{"compound": "lanthanum nickel phosphide (LaNi2P2)", "space_group": "I4/mmm", "method": "HSEsol", "calculated band gap [eV]": 0.00, "measured": "band gap = 0 eV (metallic, no gap)"}
{"compound": "radium zirconium titanium oxide (Ra2ZrTiO6)", "space_group": "Fm-3m", "method": "M11-L", "remark": "doubtful", "hole mass (harmonic mean over directions) [m_e]": 1.440}
{"compound": "BeSiP2", "space_group": "I-42d", "method": "r2SCAN", "density [g/cm³]": 2.463, "mean distance to the nearest neighbour [Å]": 2.194, "lattice constant a [Å]": 5.117, "lattice constant c [Å]": 10.20, "mean distance from the Be site to its 4 nearest neighbours [Å]": 2.174}
{"compound": "CrS2", "space_group": "Pa-3", "method": "PBEsol", "density of states within about 0.4 eV of the Fermi level [states/eV per atom]": 0.319, "spin polarisation near the Fermi level [%]": -80.35, "largest spin moment on one atom [μB]": 2.183}
{"compound": "intermetallic LaZrZnCd", "space_group": "I4/mmm", "method": "PBEsol", "volume [Å³ per atom]": 22.9}
{"compound": "intermetallic TaFeIr2", "space_group": "I-4m2", "method": "r2SCAN", "remark": "not the ground state", "density [g/cm³]": 17.67, "mean distance to the nearest neighbour [Å]": 2.687, "lattice constant a [Å]": 3.800, "lattice constant c [Å]": 8.086, "mean distance from the Ta site to its 12 nearest neighbours [Å]": 2.745}
{"compound": "Al4Te4BrClI2", "space_group": "P1", "method": "vdW-DF3-opt1", "hole mass (harmonic mean over directions) [m_e]": 0.615, "energy of mixing from Al2Te2ClI and Al2Te2BrI in the Cm structure [meV/atom]": 0.427}
{"compound": "lanthanum scandium indium telluride (La2ScIn3Te6)", "space_group": "Cm", "method": "HSE06", "hole mass (harmonic mean over directions) [m_e]": 0.219, "highest zone-centre vibration of the computed cell [cm⁻¹]": 190.4, "energy of mixing from ScInTe2 and LaInTe2 in the R3m structure [meV/atom]": 14.36}
{"compound": "intermetallic W2Nb", "space_group": "Cmcm", "system": "(100) biaxial strain, ε_∥ = +2.4%, ε_⊥ = 0", "method": "HISS+SOC", "density of states within about 0.2 eV of the Fermi level [states/eV per atom]": 0.371, "energy relative to the unstrained cell [meV/atom]": 35.37, "mean in-plane stress, positive in tension [GPa]": 13.74}
{"compound": "intermetallic YPt2Sn", "space_group": "Fm-3m", "method": "r2SCAN", "volume [Å³ per atom]": 19.5}
{"compound": "intermetallic Cd2Zn3Al", "space_group": "R-3m", "method": "r2SCAN", "density [g/cm³]": 7.048, "mean distance to the nearest neighbour [Å]": 2.716, "lattice constant a [Å]": 5.007, "lattice constant c [Å]": 14.58, "mean distance from the Cd site to its 16 nearest neighbours [Å]": 3.165}
{"compound": "intermetallic RhPt4Al5", "space_group": "P4/mmm", "method": "PET-OMat-S (machine-learned potential)", "shear modulus (Hill average) [GPa]": 28.02, "Young's modulus (Hill average) [GPa]": 79.97, "elastic constant C11 [GPa]": 184.5, "elastic constant C12 [GPa]": 180.2, "elastic constant C13 [GPa]": 179.5, "elastic constant C33 [GPa]": 196.3}
{"compound": "CsKAsH", "space_group": "P3m1", "method": "r2SCAN", "lowest optical phonon at the zone centre (negative if imaginary) [cm⁻¹]": 47.45}
{"compound": "TiPt2S3Se3", "space_group": "Cm", "system": "-1.5% equibiaxial strain in (001)", "method": "r2SCAN+D3(BJ)-ATM", "volume [Å³ per atom]": 20.6}
{"compound": "Sc4CS2", "space_group": "Cmmm", "system": "lattice fixed to that of Y4CS2", "method": "PBEsol", "phonon-limited resistivity at 300 K [μΩ cm]": 69.5}
{"compound": "ZrSe2 (zirconium diselenide)", "space_group": "R-3m", "system": "-0.75% equibiaxial strain in (0001)", "method": "HSE06+D3", "calculated band gap [eV]": 0.84, "measured": "unstrained ZrSe2 (P-3m1): band gap = 1.12 eV (single crystal, optical absorption)"}